Calculated properties

Compound & Space group & System & Functional & Remark & Result & lab value \\
\hline
Na2KAlF6 & Fm-3m & - & PBEsol & - & lattice parameter a 8.445 Å; volumetric mass density 2.493 g/cm³; mean nearest-neighbour (NN) spacing 2.107 Å & - \\
Al1 Ga1 O6 Ti2 & No. 146 & biaxial ε$_{∥}$ = -1.5%, (0001) plane & PBEsol & - & lattice parameter a 4.949 Å; lattice constant c 13.72 Å; volumetric mass density 4.939 g/cm³; mean nearest-neighbour (NN) spacing 1.910 Å; minimum distance from O to its nearest neighbors 1.865 Å; longest center-to-vertex distance in the O coordination polyhedron 2.123 Å & - \\
Ca1 Si1 Sr1 & No. 62 & - & r²SCAN & - & lattice parameter a 8.098 Å; lattice constant b 4.939 Å; lattice constant c 9.106 Å; volumetric mass density 2.841 g/cm³; mean nearest-neighbour (NN) spacing 3.115 Å; minimum distance from Sr to its nearest neighbors 3.267 Å & a = 8.108, b = 4.944, c = 9.17 Å (diffraction, on the paper's own axes) \\
Al8 Mo1 Ti3 & No. 38 & ε_[100] = +0.75%, uniaxial & r²SCAN & - & lattice parameter a 7.947 Å; lattice constant b 3.880 Å; lattice constant c 12.08 Å; volumetric mass density 4.060 g/cm³; mean nearest-neighbour (NN) spacing 2.689 Å; minimum distance from Ti to its nearest neighbors 2.688 Å & - \\
Ga1 In1 N2 & No. 186 & at 2 gigapascals & PBEsol & - & lattice parameter a 3.281 Å; lattice constant c 10.66 Å; volumetric mass density 7.107 g/cm³; mean nearest-neighbour (NN) spacing 1.972 Å & - \\
double perovskite MoFeCa2O6 & - & -3% isotropic strain within the (010) plane & PBEsol & doubtful & lattice parameter a 5.134 Å; lattice constant b 5.535 Å; lattice constant c 8.902 Å; volumetric mass density 5.253 g/cm³; mean nearest-neighbour (NN) spacing 1.975 Å; minimum distance from O to its nearest neighbors 1.848 Å & MoFeCa2O6 (P21/c): b = 5.522 Å (295 K, powder diffraction, on the paper's own axes) \\
MnCoPt4Al2 & R-3m & at 5 GPa & PBEsol & - & lattice parameter a 4.255 Å; lattice constant c 20.87 Å; volumetric mass density 14.44 g/cm³; mean nearest-neighbour (NN) spacing 2.583 Å; minimum distance from Mn to its nearest neighbors 2.610 Å; longest center-to-vertex distance in the Mn coordination polyhedron 2.611 Å & - \\
Eu1 O6 Sr1 Ti2 & No. 225 & at 6 gigapascals & PBEsol & - & lattice parameter a 7.697 Å; volumetric mass density 6.282 g/cm³; mean nearest-neighbour (NN) spacing 2.084 Å; minimum distance from O to its nearest neighbors 1.924 Å; longest center-to-vertex distance in the O coordination polyhedron 1.924 Å; relative volume variation -2.925 % & - \\
Ba1 Hf2 O6 Sr1 & No. 123 & ε_[010] = -1%, uniaxial & PBE & - & lattice parameter a 4.156 Å; lattice constant c 8.352 Å; volumetric mass density 7.803 g/cm³; mean nearest-neighbour (NN) spacing 2.243 Å; minimum distance from Hf to its nearest neighbors 2.058 Å; longest center-to-vertex distance in the Hf coordination polyhedron 2.118 Å & - \\
Mo1 S2 Se4 Sn2 & No. 164 & - & rev-vdW-DF2 & - & lattice parameter a 3.651 Å; lattice constant c 17.97 Å; volumetric mass density 5.710 g/cm³; mean nearest-neighbour (NN) spacing 2.618 Å; minimum distance from Sn to its nearest neighbors 2.593 Å; longest center-to-vertex distance in the Sn coordination polyhedron 2.685 Å & - \\
Cu5 Ir1 Nb1 Ti3 & No. 38 & at 8 gigapascals & r²SCAN & - & lattice parameter a 4.376 Å; lattice constant b 4.367 Å; lattice constant c 14.03 Å; volumetric mass density 9.247 g/cm³; mean nearest-neighbour (NN) spacing 2.552 Å; mean Nb-site bond distance (CN = 14) 2.803 Å & - \\
Cu4 In3 Sn1 & No. 25 & ε_[001] = -1.2%, uniaxial & r²SCAN & - & lattice parameter a 3.518 Å; lattice constant b 4.129 Å; lattice constant c 9.691 Å; volumetric mass density 8.461 g/cm³; mean nearest-neighbour (NN) spacing 2.608 Å; minimum distance from Sn to its nearest neighbors 2.693 Å & - \\